First-principles data

DFT (PBEsol) predicts that Ni3P [P6322] has a N(E) within ~0.2 eV of E_F of 0.401 states/eV per atom. PBE+D3(BJ) predicts that rock-salt lithium fluoride (under 4.5 GPa pressure) has an atomic volume of 7.5 Å3/atom. Measurements on LiF (Fm-3m) at ambient pressure find a volume of 8.17 Å³/atom (diffraction). DFT (PBEsol) predicts that zinc-blende aluminum monophosphide [F-43m] has an orientation-averaged phonon thermal conductivity at room temperature of 84.42 W m⁻¹ K⁻¹ and a Tr(κ_L)/3 at room temperature with zero isotopic mass variance of 84.42 W m⁻¹ K⁻¹. Experimentally, AlP (F-43m) has a thermal conductivity of 0.9 W/(cm K) (zincblende). AM05 predicts that β-titanium has a N(E) within ~0.2 eV of E_F of 2.162 states/eV per atom, an average Fermi velocity of 3.080 10⁵ m/s, a ħω_p (directional average) of 6.161 eV, an orientation-averaged ρλ product of 4.575 10⁻¹⁶ Ω m² and an energy relative to hcp of 99.79 meV per atom. When Ti (P63/mmc) is measured, the plasma energy is 2.52 eV (Drude fit by eye to infrared optical constants). HSEsol gives YNiSb [F-43m] (+1.5% uniaxial strain along [001]) a computed smallest valence-to-conduction band gap at the same k-point of 1.569 eV. GW (G₀W₀@PBE) predicts that alpha-dilithium oxide has a computed smallest valence-to-conduction band gap at the same k-point of 7.894 eV. HSE06@PBE gives AlBAs2 [P-4m2] a computed smallest valence-to-conduction band gap at the same k-point of 1.385 eV. Tersoff (force field) gives Ge3Si [P3m1] (-1.5% biaxial strain in the (0001) plane) an atomic volume of 21.4 Å3/atom. GLLB-SC predicts that rhombohedral magnesium carbodiimide (MgCN2) [R-3m] (under biaxial strain of +1.2% in the (0001) plane) has an orientationally averaged effective hole mass (harmonic average) of 1.365 m_0. DFT (PBEsol) gives cubic disilver oxide [Pn-3m] (under 3 GPa pressure) an elastic stiffness c11 of 102.4 GPa, an elastic stiffness c12 of 103.9 GPa and an elastic stiffness c44 of -5.39 GPa. RPBE gives CsCl-type MgPd [Pm-3m] a N(E) within ~0.2 eV of E_F of 0.430 states/eV per atom, a ħω_p (directional average) of 7.492 eV and an orientation-averaged ρλ product of 8.262 10⁻¹⁶ Ω m². DFT-LDA predicts that hcp rhenium [P6_3/mmc] has an atomic volume of 14.3 Å3/atom. Measurements on it find a volume of 14.71 Å³/atom (diffraction). SevenNet-0 (machine-learned potential) predicts that scheelite-type KTcO4 [I41/a] has a ΔE_f of -1.74 eV per atom. Experimentally, it has a formation enthalpy of -1022 kJ/mol (assessed cycle from measured solution and combustion enthalpies). r2SCAN meta-GGA gives trigonal ZrWC [P3m1] (in the unit cell of TiWC) a basal-plane ρλ of 20.15 10⁻¹⁶ Ω m² and a ρλ along the c-axis of 22.85 10⁻¹⁶ Ω m². DFT (PBE) predicts that rock-salt NaCl [Fm-3m] has a bulk modulus K of 25 GPa. Experimentally, it has a bulk modulus of 25.2 GPa (single crystal, adiabatic, ultrasonic). PET-OMAD-S (machine-learned potential) predicts that trigonal BAl2As3 [P3m1] has a Hill shear modulus of 43.33 GPa, an isotropic Young's modulus in the Voigt–Reuss–Hill (VRH) scheme of 109.9 GPa, an elastic stiffness c11 of 134.2 GPa, an elastic stiffness c12 of 46.60 GPa, an elastic stiffness c13 of 44.10 GPa and an elastic stiffness c33 of 177.2 GPa. DFT (PBE) gives fluorite cadmium difluoride (uniaxial strain ∥ [001]: -3%, transverse dimensions constant) a computed smallest valence-to-conduction band gap at the same k-point of 3.474 eV. When unstrained CdF2 (Fm-3m) is measured, the smallest direct gap is 8.7 eV. DFT (PBEsol) gives LiAlTe2 [I-42d] a Hill shear modulus of 12.30 GPa, an isotropic Young's modulus in the Voigt–Reuss–Hill (VRH) scheme of 32.45 GPa, an elastic stiffness c11 of 41.37 GPa, an elastic stiffness c12 of 20.24 GPa and an elastic stiffness c13 of 26.39 GPa. DFT (PBEsol) predicts that rhombohedral elemental antimony (remark: doubtful) has a N(E) within ~0.4 eV of E_F of 0.184 states/eV per atom. DFT (PBEsol) gives Ta2MoN3 [P-6m2] (on the lattice of W2MoN3) a ρλ along the c-axis of 15.32 10⁻¹⁶ Ω m². DFT (PBEsol) gives rhombohedral KYS2 [R-3m] an elastic stiffness c13 of 25.98 GPa, an elastic stiffness c33 of 77.50 GPa, an elastic stiffness c44 of 28.97 GPa, a Hill-averaged Poisson ratio of 0.236, a polycrystalline longitudinal elastic wave velocity v_l of 5.237 km s⁻¹ and a S-wave velocity of the polycrystalline material of 3.077 km s⁻¹. RPBE gives rhombohedral VWCP [R3m] a ΔE_f of -0.30 eV per atom. PET-MAD-S 1.6 (machine-learned potential) predicts that ZrNb2CN2 [I4/mmm] has a bulk modulus K of 240 GPa. HSE06@PBE predicts that AlBN2 [P-4m2] has a computed band gap of 4.44 eV. GW (G₀W₀@PBE) gives cubic gallium monoarsenide (under 8 GPa pressure) a computed band gap of 1.74 eV. In the lab, GaAs (F-43m) at ambient pressure shows a band gap of 1.4 eV (300 K). DFT-LDA gives ilmenite-type magnesium metagermanate [R-3] an atomic volume of 9.5 Å3/atom. In the lab, it shows a volume of 9.67 Å³/atom (diffraction). DFT (PBEsol) gives w-aluminium nitride a S-wave velocity of the polycrystalline material of 6.068 km s⁻¹ and a Debye temperature Θ_D from the average sound velocity of 917.3 K. In experiments on it, the transverse speed of sound is 6333 m/s (wurtzite) and the Debye temperature is 1150 K (wurtzite). DFT (PBEsol) gives 2H-SiC [P63mc] (+1% biaxial strain in the (10-10) plane) a polycrystalline longitudinal elastic wave velocity v_l of 11.94 km s⁻¹, a S-wave velocity of the polycrystalline material of 7.593 km s⁻¹ and a Debye temperature Θ_D from the average sound velocity of 1134 K. Experimentally, unstrained SiC (3C, F-43m) has a Debye temperature of 1200 K (quoted as acoustic-phonon Debye temperature, approximate). Experimentally, unstrained SiC (phase not stated) has a transverse speed of sound of 7.43 km/s (ultrasonic). Experimentally, unstrained SiC (α, P63mc) has a longitudinal speed of sound of 12.06 km/s (ceramic, 1% voids, 3.177 g/cm3). GFN1-xTB (tight binding) predicts that white tin (elemental tin) (biaxially strained by +2% in the (001) plane, cell otherwise fixed) has a strain energy of 14.13 meV per atom and a direction-averaged in-plane stress σ_ip (positive for tension) of 4.866 GPa. DFT (PBEsol) predicts that alpha-calcium metal has a N(E) within ~0.2 eV of E_F of 1.286 states/eV per atom, an average Fermi velocity of 3.621 10⁵ m/s, a ħω_p (directional average) of 4.129 eV and an orientation-averaged ρλ product of 11.72 10⁻¹⁶ Ω m². DFT (PBEsol) gives cubic aluminium antimonide (AlSb) [F-43m] (uniaxial strain ∥ [110]: +3%, transverse dimensions constant) an average nearest-neighbor distance of 2.681 Å, a shortest Al–X distance (X in the first shell) of 2.681 Å and a longest center-to-vertex distance in the Al coordination polyhedron of 2.704 Å. DFT (PBEsol) predicts that rhombohedral Mg2PI [R-3m] has a bulk modulus K of 48 GPa.